Compound & Symmetry & Method & r2SCAN Reuss-averaged bulk modulus at 300 K [GPa] & observed \\
\hline
cubic Fe24 Zr5 & I$\bar{4}$3m, cubic & r²SCAN, Reuss's bound at 300 K & 141.1 & - \\
rhombohedral Cd2 Cu4 Zn1 & R$\bar{3}$, rhombohedral & r²SCAN, Reuss's bound at 300 K & 103.1 & - \\
tetragonal Cu1 Ge6 Ni3 & I4/mmm, tetragonal & r²SCAN, Reuss's bound at 300 K & 111.7 & - \\
tetragonal Ba1 F4 La2 O2 & I4/mmm, tetragonal & r²SCAN, Reuss's bound at 300 K & 89.2 & - \\
HfB2O5 & P21/c & r²SCAN, Reuss's bound at 300 K & 228.5 & bulk modulus = 223 GPa (single crystal, synchrotron single-crystal X-ray diffraction in a diamond anvil cell) \\
rhombohedral Mg2 N8 P3 V1 & R3, rhombohedral & r²SCAN, Reuss's bound at 300 K & 169.5 & - \\
cubic Cd1 Mg23 Sr6 & Fm$\bar{3}$m, cubic & r²SCAN, Reuss's bound at 300 K & 28.6 & - \\
ScAl3O6 & C2/m & r²SCAN, Reuss's bound at 300 K & 96.5 & - \\
cubic C1 Os2 Ta4 & Fd$\bar{3}$m, cubic & r²SCAN, Reuss's bound at 300 K & 285.5 & - \\
monoclinic Al1 Mo1 O4 & C2/m, monoclinic & r²SCAN, Reuss's bound at 300 K & 246.1 & - \\
orthorhombic Mg1 O1 Y1 & Cmce, orthorhombic & r²SCAN, Reuss's bound at 300 K & 54.0 & - \\
Y2Sc4Si6O21 & C2/m & r²SCAN, Reuss's bound at 300 K & 157.5 & - \\